## BiGaSe₂Te, two-dimensional (2D) nanosheet
DFT (PBE) results
remark: doubtful
E_vac − E_CBM: 5.29 eV

## TaVS₅ (Pm, #6)
DFT (PBEsol) results
cell volume per atom: 20.0 A^3/atom

## W₂MoSi₆ (I4/mmm, #139)
DFT-LDA results
mean density of states in a window of roughly ±0.2 eV centred on EF: 0.088 states/eV per atom

## SrCuF3 (P2/m)
DFT (PBE) results
remark: without LO-TO splitting
highest-frequency Γ mode without LO–TO splitting: 547 1/cm

## NiSi₃P₄ (I4̄2m, #121), P = 2 GPa
DFT (PBE) results
frequency of the lowest Γ-point optical mode (negative values denote imaginary frequencies): 131.9 1/cm

## InGa₅P₅As (P3m1, #156), uniaxially strained by +2% along [0001]
DFT (PBE) results
lattice parameter a: 3.960 angstrom
lattice parameter c: 19.90 angstrom
density ρ: 4.260 g/cm^3
mean nearest-neighbour (NN) spacing: 2.425 angstrom
d_min(Ga–first shell): 2.397 angstrom
longest Ga–neighbour distance in the first coordination sphere: 2.513 angstrom

## Ga₃N₂P (P3m1, #156), +2.4% (0001) biaxial strain
MS2 results
mean density of states in a window of roughly ±0.4 eV centred on EF: 0.038 states/eV per atom

## PtPdTe₄ (P2₁/c, #14)
r2SCAN meta-GGA results
lattice parameter a: 6.678 angstrom
unit cell dimension b: 6.667 angstrom
lattice parameter c: 6.640 angstrom
density ρ: 9.123 g/cm^3
mean nearest-neighbour (NN) spacing: 2.733 angstrom
conventional unit cell angle β: 90.73 °

## half-Heusler YAuSn (F-43m)
DFT (PBE) results
cell volume per atom: 25.5 A^3/atom
expt.: YAuSn (P63mc): volume = 22.87 Å³/atom (diffraction)

## FeTaO4 (C2/m)
DFT-LDA results
remark: doubtful: it includes the strain energy of another functional's geometry
energy per atom referenced to the P21/c structure: -9.87 meV/atom

## LaYAl₂O₆ (R32, #155)
LAK results
remark: doubtful: it includes the strain energy of another functional's geometry
formation enthalpy: -3.63 eV/atom

## AlB₃N₄ (P6̄m2, #187), P = 6 GPa
DFT-LDA results
calculated E_gap: 3.23 eV

## ordered Ge₀.₂₅Si₀.₇₅ (P4̄m2, #115), +3.6% (100) biaxial strain
PET-OMAD-S (machine-learned potential) results
cell volume per atom: 21.7 A^3/atom

## B6N5P (P-6m2)
PBE0 results
calculated lowest direct band-gap energy E_dir: 0.951 eV

## KIr₄O₈ (I4/m, #87), -3% (001) biaxial strain
PET-OMAD-S (machine-learned potential) results
ΔE vs. the undeformed cell: 13.75 meV/atom
average in-plane stress (tensile positive): -6.304 GPa

## NaMn₄AgO₈ (Pc, #7)
r2SCAN meta-GGA results
net magnetization: 1.00 μB/atom